DFT results

As2 Li3 Y1 (P-3m1, trigonal) / mBEEF / me* 0.34 mₑ
Ge1 S2 (P3121, trigonal) / HSE06 (remark: without LO-TO splitting) / highest optical phonon frequency at Γ 420 cm⁻¹
ordered Cs0.5K0.5Br (R-3m, rhombohedral) / PET-MAD-S 1.6 (machine-learned potential) / cell volume per atom 42.0 Å^3/atom
FrKI2 (R-3m), -3% biaxial strain in the (0001) plane / vdW-DF-cx / cell volume per atom 49.9 Å^3/atom
ordered In0.5Al0.5Cl3 (C2, monoclinic), (001)-plane biaxial strain: -0.5% / rVV10 / lowest ω_opt(Γ) (< 0 if imaginary) 76.54 cm⁻¹
Al1 O2 Rb1 (I-42d, tetragonal) / MACE-MPA-0 (machine-learned potential) / cell volume per atom 16.1 Å^3/atom [observed: Al1 O2 Rb1 (Fd-3m): volume 15.47 Å³/atom (diffraction)]
FeCo2Ga (Fm-3m) / HISS / density of states within about 0.2 eV of the Fermi energy 0.417 states/eV per atom / spin polarization near the Fermi level -49.01 % / maximum spin magnetic moment on a single atom 3.334 μB
Al1 C2 Cs1 O3 S3 (P1, triclinic) / SevenNet-0 (machine-learned potential) / E_f -1.09 eV per atom
Bi1 Ni6 V1 (P4/mmm, tetragonal), (001)-plane biaxial strain: -2% / PBEsol / cell volume per atom 11.9 Å^3/atom
Ag3BiSe4 (I-42m) / LDA / density of states within about 0.2 eV of the Fermi energy 0.527 states/eV per atom
Ga1 V5 (Cmmm, orthorhombic) / WC / density of states within about 0.2 eV of the Fermi energy 1.016 states/eV per atom
ordered PbSe0.5S0.25Te0.25 (Cmmm, orthorhombic) / SevenNet-l3i5 (machine-learned potential) / lowest ω_opt(Γ) (< 0 if imaginary) 28.86 cm⁻¹
Ir1 O4 Tl4 (C2/m, monoclinic) / r2SCAN / total magnetic moment per atom 0.33 μ_B/atom
Hf2 Mg2 Ti1 (I4/mmm, tetragonal) / MACE-MPA-0 (machine-learned potential) / single-crystal elastic constant C44 54.13 GPa / VRH Poisson's ratio 0.287 / aggregate compressional wave velocity VP 3.938 km s⁻¹ / polycrystalline transverse sound velocity 2.154 km s⁻¹ / Debye characteristic temperature from elastic data 258.6 K
Li1 O6 Pb2 Sc1 (R3, rhombohedral), uniaxially strained by +1.6% along [11-20] / MACE-MPA-0 (machine-learned potential) / total energy per atom referenced to zero strain 1.407 meV atom⁻¹ / uniaxial tensile stress (negative in compression) 2.167 GPa
La3O4Cl (P4/mmm) / PET-MAD-S 1.6 (machine-learned potential) / lowest ω_opt(Γ) (< 0 if imaginary) 40.61 cm⁻¹
ordered InP0.25As0.75 (Amm2, orthorhombic) / r2SCAN / length of lattice vector a 4.285 Å / b 8.568 Å / c 12.11 Å / density 5.343 g/cc / mean nearest-neighbour (NN) spacing 2.604 Å
LaGa4 (I4/mmm) / vdW-DF / cell volume per atom 22.7 Å^3/atom
ordered In0.25Ga0.5Al0.25Sb (I-4, tetragonal) / SOGGA / lowest ω_opt(Γ) (< 0 if imaginary) 44.34 cm⁻¹
B4 Hf1 Ta1 (Immm, orthorhombic) / r2SCAN / λe-ph 0.412 / mean free path le of conduction electrons at 300 K 13.34 nm
Ag1 Mg1 Ru1 Si1 (F-43m, cubic) / r2SCAN / E_f -0.02 eV per atom
C1 Ge1 O6 Sn1 (P312, trigonal) / r2SCAN / cell volume per atom 9.0 Å^3/atom
Al1 Pd2 Ta1 (Cmmm, orthorhombic) / HISS+SOC / cell volume per atom 15.0 Å^3/atom
Ir1 Ni3 Y2 (R-3m, rhombohedral) / rVV10 / E_f -0.57 eV per atom